Computed values

According to r2SCAN meta-GGA, a free-standing 2D crystal of ordered MoS₁.₅Te₀.₅ (-1.5% biaxial strain in its plane) has a computed smallest direct gap of 1.718 eV.
According to HSE06@PBE, MoWS₂Se₂ (P3m1) (+1% biaxial strain in the (0001) plane, other dimensions held) has a computed smallest direct gap of 2.014 eV. When MoWS2Se2 (alloy, P63/mmc) is measured, the optical gap is 1.74 eV (nanostructure, UV-Vis absorbance).
According to PBE0@PBE, wurtzite ZnO (P6₃mc) has a computed smallest direct gap of 3.378 eV. As measured, ZnO (P63mc) has a band gap of 3.3 eV (298 K).
According to r2SCAN meta-GGA, PbMg₇Se₆Te₂ (Amm2) (-2.4% uniaxial strain along [001]) has a computed smallest direct gap of 2.288 eV.
According to HSE06@PBE, Ga₃P₂As (I4̄m2) has a computed smallest direct gap of 2.192 eV.
According to GW (G0W0 from PBEsol), BiNaS₂ (R3̄m) (-1.5% biaxial strain in the (0001) plane) has a computed smallest direct gap of 2.356 eV. Experimentally, BiNaS2 (alloy, Fm-3m) has a band gap of 1.4 eV (nanostructure, optical absorption).
According to PBEsol0, Ge₄SSeTe₂ (Pm) has a computed smallest direct gap of 1.514 eV.
At the HSE06@PBE level, a free-standing 2D crystal of Mg₂SiSe₆S shows a computed smallest direct gap of 2.124 eV.
At the HSE06@PBE level, ZnBeS₂ (P3m1) (+3% biaxial strain in the (0001) plane) shows a computed smallest direct gap of 4.188 eV.
According to HSE06@PBE, zinc-blende ZnTe (+2% biaxial strain in the (001) plane) has a computed smallest direct gap of 2.028 eV. In experiments on unstrained ZnTe (F-43m), the band gap is 2.3 eV (bulk).
At the vdW-DF2 level, SiWO₅ (I4mm) (at 3 GPa) shows a computed smallest direct gap of 1.716 eV.
At the GW (G0W0 from PBEsol) level, SnTi₂O₆ (C222) shows a computed smallest direct gap of 5.574 eV.
At the GW (G0W0 from PBE) level, ordered Ga₀.₅Al₀.₅N (Pmn2₁) shows a computed smallest direct gap of 4.096 eV.
At the HSE06@PBE level, Ta₂O₅ (Pbam) shows a computed smallest direct gap of 4.801 eV. In the lab, Ta2O5 (Amm2) shows a band gap of 4.0 eV (powder, diffuse reflectance).
According to HSE06 hybrid DFT, BP (Fmm2) has a computed smallest direct gap of 1.327 eV. When BP (F-43m) is measured, the smallest direct gap is 4.25 eV (film, photo- and electroreflectance).
At the GW (G0W0 from PBE) level, BC₂N (P222₁) (at 2 GPa) shows a computed smallest direct gap of 3.545 eV.
At the GLLB-SC level, GaN (P6₃/mmc) (started as P63/mmc) shows a computed smallest direct gap of 2.164 eV. Measurements on GaN (wurtzite, P63mc) find a band gap of 3.44 eV (300 K).
At the GGA-PBE level, MgS (P4/nmm) (at 2 GPa) shows a computed smallest direct gap of 2.095 eV.
According to HSE06@PBE, LiZnP (F-43m) (+1% biaxial strain in the (001) plane) has a computed smallest direct gap of 2.264 eV.
According to TPSS, CdS (P6₃mc) (started as P63mc) has a computed smallest direct gap of 1.314 eV. In experiments on CdS (sphalerite, F-43m), the band gap is 2.42 eV (298 K).
According to GW (G0W0 from PBE), rock-salt SrO has a computed smallest direct gap of 5.034 eV. When it is measured, the smallest direct gap is 5.79 eV (NaCl type, single crystal, 2 K, direct gap at X point).
At the HSE06@PBE level, Al₂GaSb₃ (Imm2) (+2% uniaxial strain along [010], other dimensions held) shows a computed smallest direct gap of 1.131 eV.
According to GGA-PBE, ordered Al₀.₇₅Ga₀.₂₅P (P4̄3m) has a computed smallest direct gap of 1.677 eV.
At the rev-vdW-DF2 level, AlB₃N₃P (Imm2) (at 3 GPa) shows a computed smallest direct gap of 2.055 eV.